At the LDA level, FeNiB2 (Imma) (+3% biaxial strain in the (001) plane) shows an electronic DOS in a window of about ±0.2 eV centered on the Fermi energy of 0.538 states/eV per atom, a spin polarization near the Fermi level of -40.21 % and a maximum local spin moment of 0.713 μ_B.
At the PBEsol level, SrSnHf<sub>2</sub>O<sub>6</sub> (P4/mmm, No. 123) (under 6 GPa pressure) shows a volume of 13.5 Å³ per atom.
At the SevenNet-l3i5 (machine-learned potential) level, PtPdGe (P-62m) shows a ΔE<sub>f</sub> of -0.50 eV atom⁻¹.
According to WC, bridgmanite (MgSiO<sub>3</sub>) (Pnma, No. 62) (remark: doubtful: it includes the strain energy of another functional's geometry) has a relative total energy (Pbcn phase taken as zero) of 65.18 meV per atom.
At the PBE+D2 level, Sr<sub>2</sub>InVO<sub>6</sub> (Fm-3m, No. 225) shows a volume of 12.7 Å³ per atom.
According to WC, MgZnO<sub>2</sub> (P4/mmm, No. 123) has a computed bandgap energy of 1.56 eV. In experiments on MgZnO2 (alloy, P63mc), the band gap is 4.5 eV (film).
At the LDA level, InGaO<sub>3</sub> (R3c, No. 161) (lattice parameters set to BiGaO<sub>3</sub> values) shows a computed bandgap energy of 1.09 eV. When unstrained InGaO3 (β-Ga2O3 type, C2/m) is measured, the band gap is 3.3 eV (approximate).
According to PBE+D3(BJ), TaReS<sub>2</sub>Se<sub>2</sub> (P-6m2, No. 187) has a volume of 19.3 Å³ per atom.
At the PBE level, Hf3ZrN4 (Pm-3m) (remark: without LO-TO splitting) shows a highest optical phonon frequency at Γ of 528 cm-1.
At the rigid-ion Morse (force field) level, Ba<sub>2</sub>ZrTiO<sub>6</sub> (P4/mmm, No. 123) (under uniaxial strain of -1.2% in the [110] direction) shows a strain energy of 1.565 meV per atom and a uniaxial stress (tension positive) of -3.029 GPa.
At the PET-OMAD-S+D3(BJ) (machine-learned potential) level, Sb2Te3 (Pnma) (remark: without LO-TO splitting) shows a highest optical phonon frequency at Γ of 161 cm-1. Measurements on Sb2Te3 (rhombohedral layered tetradymite type, R-3m) find a highest zone-centre phonon of 165.3 cm⁻¹ (single crystal, 300 K, Raman spectroscopy).
At the LAK level, HfGeSi<sub>2</sub>O<sub>8</sub> (Immm, No. 71) shows a ΔE<sub>f</sub> of -2.72 eV atom⁻¹.
According to PET-OMat-S (machine-learned potential), BaMnSTe (Pmm2, No. 25) has a lowest optical phonon frequency at Γ (imaginary shown as negative) of -62.57 cm-1.
At the WC level, Ag<sub>4</sub>CuAuIn<sub>2</sub> (Pmm2, No. 25) (remark: doubtful: it includes the strain energy of another functional's geometry) shows a ΔE<sub>f</sub> of -0.05 eV atom⁻¹.
According to PBE, KHg (P-1, No. 2) has an electronic DOS in a window of about ±0.2 eV centered on the Fermi energy of 0.462 states/eV per atom.
At the MACE-MPA-0 (machine-learned potential) level, L12 Fe<sub>3</sub>Pt (biaxially strained by -1.2% in the (001) plane) shows a volume of 13.0 Å³ per atom. Experimentally, unstrained Fe3Pt (Pm-3m) has a volume of 12.97 Å³/atom (diffraction).